| compound | symmetry | case | method | remark | result | experiment |
|---|---|---|---|---|---|---|
| O6 Ru1 Ti2 | P2₁/c | - | DFT-r2SCAN | - | net magnetic moment μ 0.00 μ_B/atom | - |
| fluorite-type barium chloride | - | - | r2SCAN+rVV10 | - | ΔE_f -3.01 eV atom⁻¹ | BaCl2 (Pnma): formation enthalpy -2.97 eV/atom (standard enthalpy, from Born-Haber cycle data) |
| Ga1 Ge1 Ti6 | Fm3̄m | - | DFT-r2SCAN | - | mass per unit volume 5.55 g/cm^3; signed distance to the hull of all other phases (positive above) 52 meV/atom; cohesive energy 4.73 eV atom⁻¹; total density of states (TDOS) at E_F 0.78 per eV per atom | - |
| B2CO | Amm2 | - | DFT-r2SCAN | - | net magnetic moment μ 0.00 μ_B/atom | - |
| WCoB | Pnma | - | DFT-r2SCAN | - | ΔE_f -0.37 eV atom⁻¹ | - |
| MoMnSb2 | P3m1 | - | r2SCAN+rVV10 | the magnetic order is undecided | largest atom-resolved magnetic moment 4.02 μB; saturation magnetization 0.48 T; Fermi-level spin polarization magnitude 3 %; magnetic energy difference ΔE = E_other − E_FM (lowest-energy other order) 4 meV per magnetic atom | - |
| N2 Pt1 S2 Sr3 | P4̄m2 | - | DFT-r2SCAN | - | largest atom-resolved magnetic moment 0.47 μB; saturation magnetization 0.00 T; Fermi-level spin polarization magnitude 0.00 %; magnetic energy difference ΔE = E_other − E_FM (lowest-energy other order) -35 meV per magnetic atom | - |
| bismuth indate | Pnma | no spin | DFT-r2SCAN | - | ΔE_f -1.53 eV atom⁻¹ | - |
| Bi1 O1 Y1 | P2/m | - | r2SCAN+rVV10 | - | ΔE_f -2.45 eV atom⁻¹ | - |
| O6 Rh1 Sb1 Te1 | P31c | - | r2SCAN+rVV10 | - | volume per atom 12.0 A^3/atom | - |
| K2HgZnH4 | I-42m | - | DFT-r2SCAN | - | volume per atom 19.9 A^3/atom | - |
| Ga1 Mn3 Ti2 | P6₃/mmc | double counting: fixed, bands: pbesol, kelvin: 600 | PBEsol+DMFT at 600 K with a fixed double counting, paramagnetic | - | PM-state E_gap (DMFT) 0.0 eV; DFT+DMFT mass enhancement factor 1.43; DMFT Sommerfeld coefficient per mole of formula units 16.2 mJ/(mol K²); DMFT long-time local moment along one axis in the paramagnetic state, maximum over sites 0.41 μB; largest equal-time local moment along one axis in DMFT 2.02 μB | - |
| Cu2ZnMnIn2O6 | Pm | - | DFT (HSE06) | - | bandgap of the HSE06 calculation used as input to G0W0 1.46 eV | - |
| Fe1 Ga2 Rh3 Ti1 Zn1 | Pmm2 | - | DFT-r2SCAN | - | shear modulus 77 GPa; elastic modulus 204 GPa | - |
| PaN2 | Fm-3m | (331) surface | DFT-r2SCAN | - | surface energy per unit area 0.03 J/m² | - |
| C2 Fe1 Ho1 | Cc | - | DFT-r2SCAN | - | bulk modulus B 169 GPa | - |
| iron diantimonide | Pnnm | - | DFT-r2SCAN | - | bulk modulus B 78 GPa | bulk modulus 84 GPa (orthorhombic marcasite-type, high-pressure compression experiment) |
| Bi3 Cu1 O6 | P2/m | (101̄) slab | r2SCAN+U+rVV10 | - | surface energy per unit area 0.49 J/m² | - |
| Co3(AsO4)2 | Amm2 | - | r2SCAN+U | - | largest atom-resolved magnetic moment 2.59 μB; saturation magnetization 0.00 T; magnetic energy difference ΔE = E_other − E_FM (lowest-energy other order) -8.8 meV per magnetic atom | - |
| Ca1 Cu1 S2 Sn1 | P2₁/m | - | DFT-r2SCAN | - | volume per atom 21.6 A^3/atom | - |
| hafnium monoxide | P6̄2m | - | DFT-r2SCAN | - | mass per unit volume 12.98 g/cm^3; cohesive energy 7.39 eV atom⁻¹; total density of states (TDOS) at E_F 0.009 per eV per atom | - |
| Ge1 S4 | C2 | - | r2SCAN+rVV10 | - | mass per unit volume 2.67 g/cm^3; signed distance to the hull of all other phases (positive above) 35 meV/atom; cohesive energy 3.48 eV atom⁻¹ | - |
| Ag3 O3 Sc1 | R3̄c | - | DFT-r2SCAN | - | net magnetic moment μ 0.00 μ_B/atom | - |
| K1 Sb1 Sr1 | F4̄3m | - | the relaxation of a second structure type (r2SCAN) | - | ΔE_g (DFT, original → ZrBeSi-type structure) -0.82 eV; ΔV/V for the transformation to the ZrBeSi structure type -17.4 % | - |
| Ba1 Mo1 Se4 | I4₁/a | - | DFT-r2SCAN | - | ΔE_f -0.99 eV atom⁻¹ | - |
| Cr2O5 | Pmmn | double counting: following, bands: r2scan, kelvin: 600 | r2SCAN+DMFT at 600 K | - | magnetic-ion share of the DOS at whichever edge of that gap has the smaller share 0.00 % | - |
| B4 O5 S1 | P1 | - | r2SCAN+rVV10 | - | net magnetic moment μ 0.00 μ_B/atom | - |
| filled skutterudite KFe₄Sb₁₂ | - | - | DFT-r2SCAN | - | ΔE_f -0.03 eV atom⁻¹ | - |
| C1 Mn1 Mo3 | P4/nmm | - | DFT-r2SCAN | - | volume per atom 13.3 A^3/atom | - |
| Ni2ScNbO6 | R3 | - | r2SCAN+U | - | largest atom-resolved magnetic moment 1.69 μB | - |
| O5 Ti1 W1 | P1̄ | - | r2SCAN+rVV10 | - | mass per unit volume 5.91 g/cm^3; signed distance to the hull of all other phases (positive above) 18 meV/atom; cohesive energy 6.70 eV atom⁻¹ | - |
| Na3Mn2P3 | Imma | - | DFT-r2SCAN | - | mass per unit volume 2.86 g/cm^3; signed distance to the hull of all other phases (positive above) 81 meV/atom; cohesive energy 3.06 eV atom⁻¹ | - |